Simulation summary

In experiments on Lu2O3 (I213), the volume is 14.02 Å³/atom (diffraction).
Task: estimate the PBE+D3 result for hexagonal lutetium(III) oxide.
Answer: atomic volume 12.9 Å3/atom

Experiment gives Ga2AlN3 (alloy, P63mc) a band gap of 4.09 eV (film, photoluminescence peak).
Q: What does LDA give for gallium aluminum nitride (Ga2AlN3) (space group No. 156)?
A: The computed E_gap is 2.53 eV.

As measured, LaTiO3 (phase not stated) has a saturation moment per atom of 0.0014 μB (polycrystal, 4.2 K, weak ferromagnet, approximate value).
Task: estimate the LAK result for LaTiO3 (lanthanum titanium trioxide) (space group No. 156).
Answer: net magnetization 0.20 Bohr magnetons per atom

Q: What does PBE give for Al2 B1 Ga3 N6 (space group No. 156)?
A: The atomic volume is 10.5 Å3/atom.